Within PBEsol, Mo$_2$SSe$_7$W$_2$ in P3m1 is found to have a calculated smallest direct gap of 0.709 eV. Within HSE06, Ca$_2$LaNbO$_6$ in R3 is found to have a calculated smallest direct gap of 5.376 eV. Within HSE06, AuBrClINa$_4$ in P2/m is found to have a calculated smallest direct gap of 2.875 eV. Within PBEsol0, Cs$_2$I$_6$Po in I4/m is found to have a calculated smallest direct gap of 3.079 eV. ZrSn2C3 in Imm2 was studied in PBEsol, where its calculated smallest direct gap equals 1.184 eV. Within DD-r²SCANH, MgO$_2$Zn in P$\bar{4}$m2 (20 GPa) is found to have a calculated smallest direct gap of 5.326 eV. In the lab, MgO2Zn (alloy, P63mc) shows a band gap of 4.5 eV (film). Within PBEsol+D3, Ag$_3$Na$_3$Sb$_2$ in R$\bar{3}$m is found to have a calculated smallest direct gap of 0.573 eV. Tl2O2ClI in Pmm2 (+2.4% biaxial strain in the (001) plane) was studied in HSE06+D3(BJ), where its calculated smallest direct gap equals 0.886 eV, its energy relative to the unstrained cell equals 9.337 meV/atom and its mean in-plane stress, positive in tension equals 2.825 GPa.